Ta₂GaC MAX phase (P6₃/mmc), (112̄0) surface, thickness t = 7.7 Å
functional: DFT-PBEsol
surface energy σ: 2.9 J/m2

Nb₂W (Fmmm), (001) surface, thickness t = 20.6 Å
functional: optB86b-vdW
work function: 4.7 eV

Pb3S2Se (P-3m1)
functional: DFT-PBE
remark: doubtful: it includes the strain energy of another functional's geometry
formation energy from the elements: -0.5 eV/atom

ScAlO₃ (R3m), (112̄0) surface, thickness t = 11.2 Å
functional: SevenNet-l3i5+D3(BJ) (machine-learned potential)
surface energy σ: 1.6 J/m2

ordered BiTe₀.₅Se₀.₅ (P3m1)
functional: GFN1-xTB (tight binding)
Voigt–Reuss–Hill shear modulus: 17.70 GPa
Hill Young's modulus E_H: 48.57 GPa
elastic stiffness c11: 93.46 GPa
elastic stiffness c12: 47.01 GPa
elastic stiffness c13: 54.55 GPa
elastic stiffness c33: 74.08 GPa

GeSi₂O₆ (C2), point defect Sb_Ge, on 1 of 4 sublattice sites
functional: DFT-PBEsol
substitution energy E_sub: 2.7 eV

Ga₄Te₂SeS (P3m1), point defect Zn_Ga (site 4 of 4), on 1 of 16 sublattice sites
functional: SevenNet-l3i5+D3(BJ) (machine-learned potential)
substitution energy E_sub: 0.5 eV

beta-InSe (P63/mmc), sheet, 2 layers
functional: PBE+D4+SOC
calculated lowest direct band-gap energy E_dir: 1.150 eV
experiment: bulk InSe (P63/mmc): band gap = 1.34 eV (12 K, photoluminescence)

WCrN₂ (I4mm), (110) surface, thickness t = 7.8 Å
functional: DFT (LDA)
remark: doubtful
electronic density of states near the Fermi level (within about 0.2 eV): 0.597 states/eV per atom

BaPt₂S₃ (P4₁2₁2), point defect Y_Ba, on 1 of 4 sublattice sites
functional: DFT-PBE
a-axis lattice constant: 6.930 Å
unit cell dimension c: 12.22 Å
mean dopant–neighbour distance over the 8 closest atoms: 3.370 Å
change in average atomic volume: -0.108 %

NbWTe₄ (P6̄m2), point defect I_Te (next to 3 Nb), on 1 of 16 sublattice sites
functional: DFT-PBE
electronic density of states near the Fermi level (within about 0.4 eV): 0.336 states/eV per atom

Zr6CN5 (C2/m), (100) surface, 9.8 Å film
functional: DFT-PBE
mean nearest-neighbour distance: 2.230 Å
distance between the top and bottom atomic planes of the slab: 7.996 Å
minimum atomic pair distance r_min: 2.182 Å

CaCoNiAs₂ (I4̄m2), (100) surface, thickness t = 6.0 Å
functional: DFT-PBEsol
electronic density of states near the Fermi level (within about 0.2 eV): 0.690 states/eV per atom
max. atomic spin moment m_s: 0.000 μ_B

MoTe₂, point defect Sb_Te in a sheet, dopant: Sb, 7.14%
functional: DFT-PBEsol
thickness excluding van der Waals radii: 3.804 Å
mean dopant–neighbour distance over the 3 closest atoms: 2.764 Å
per-atom area change ΔA/A_0: -1.155 %

scheelite-type PbMoO₄, (001) surface, thickness t = 12.0 Å
functional: r²SCAN+rVV10
E_vac − E_CBM: 4.4 eV

NaLaO₂ (R3̄m), (112̄0) surface, thickness t = 7.2 Å
functional: SCAN
remark: doubtful: it includes the strain energy of another functional's geometry
surface energy σ: 1.1 J/m2